Na3CrTi2Te6 (space group C2/m)
functional: r²SCAN+rVV10
magnetisation: 0.18 T

CeYb3S6 (space group P21/m)
functional: r²SCAN+rVV10
magnetisation: 0.10 T
spin polarisation at Fermi level: -98 %

Rb3Cu2MnBr8 (space group P-3m1)
functional: r²SCAN+U+rVV10
magnetisation: 0.11 T
spin polarisation at Fermi level: 100 %

Co2Ni3 (space group C2/m)
functional: r2SCAN
magnetisation: 1.26 T
spin polarisation at Fermi level: -72 %
measured: Ni0.6Co0.4 (alloy, fcc, Fm-3m): saturation magnetisation = 1.16 T

CuVP2S6 (space group P1)
functional: r²SCAN+rVV10
magnetisation: 0.12 T

(NH4)2CrCl6 (space group Fm-3m)
functional: r²SCAN+U+rVV10
magnetisation: 0.10 T

Ti2MnSi2 (space group P4/mbm)
functional: r2SCAN
magnetisation: 0.34 T
spin polarisation at Fermi level: 13 %

La5InSn2 (space group I4/mcm)
functional: r2SCAN
magnetisation: 0.044 T
spin polarisation at Fermi level: 20 %

NaSrCeBr6 (space group P-31c)
functional: r²SCAN+U
magnetisation: 0.036 T

Y3Sc2Mg (space group P4/mmm)
functional: r2SCAN
magnetisation: 0.006 T
spin polarisation at Fermi level: -23 %

Tl3ReClF6 (space group P4/mbm)
functional: r2SCAN
magnetisation: 0.16 T

PuBr2Cl2 (space group Cmmm)
functional: r²SCAN+rVV10
magnetisation: 0.30 T

TiFe6Al6 (space group Immm)
functional: r2SCAN
magnetisation: 0.80 T
spin polarisation at Fermi level: -16 %

YScAs (space group P4/nmm)
functional: r2SCAN
magnetisation: 0.032 T
spin polarisation at Fermi level: 30 %

YSc2Ru (space group Cmcm)
functional: r2SCAN
magnetisation: 0.072 T
spin polarisation at Fermi level: 9 %

Sc3MgRh (space group C2/m)
functional: r2SCAN
magnetisation: 0.10 T
spin polarisation at Fermi level: 26 %

FePd5Pt6 (space group Immm)
functional: r2SCAN
magnetisation: 0.46 T
spin polarisation at Fermi level: -30 %

Y4Sc3Rh2 (space group C2/m)
functional: r2SCAN
magnetisation: 0.019 T
spin polarisation at Fermi level: -11 %

CrNi12In3 (space group P4/mmm)
functional: r2SCAN
magnetisation: 0.034 T
spin polarisation at Fermi level: -73 %

Ra2HgF8 (space group Immm)
functional: r2SCAN
magnetisation: 0.045 T
spin polarisation at Fermi level: 56 %

Y2Ti2Ge2N (space group I4/mmm)
functional: r2SCAN
magnetisation: 0.24 T
spin polarisation at Fermi level: 32 %

Na2AgMnBr6 (space group P1)
functional: r²SCAN+U+rVV10
magnetisation: 0.17 T
spin polarisation at Fermi level: 100 %

Mn2Pd9Sb (space group P4/mmm)
functional: r2SCAN
magnetisation: 0.61 T
spin polarisation at Fermi level: -20 %

PdPt3 (space group Pm-3m)
functional: r2SCAN
magnetisation: 0.23 T
spin polarisation at Fermi level: -32 %

K4Pu3TiTe8 (space group R-3m)
functional: r²SCAN+rVV10
magnetisation: 0.33 T

Sc4Hf3Zr (space group C2/m)
functional: r2SCAN
magnetisation: 0.073 T
spin polarisation at Fermi level: 1 %

Ba2CaMnFe2F14 (space group C2/c)
functional: r²SCAN+U
magnetisation: 0.21 T

Sc6Zr3In (space group P21/m)
functional: r2SCAN
magnetisation: 0.005 T
spin polarisation at Fermi level: -17 %

chromium antimony triselenide (CrSbSe3) (space group P2_1/m)
functional: r²SCAN+rVV10
magnetisation: 0.29 T
measured: CrSbSe3 (Pnma): net moment = 0.6 μB/atom (at 1.8 K, by magnetometry, on a polycrystal)

La2CeBr6 (space group C2/m)
functional: r²SCAN+rVV10
magnetisation: 0.16 T

Ti3CoZn2 (space group P4/mmm)
functional: r2SCAN
magnetisation: 0.19 T
spin polarisation at Fermi level: 72 %

Sc5As2 (space group C2/c)
functional: r2SCAN
magnetisation: 0.11 T
spin polarisation at Fermi level: 4 %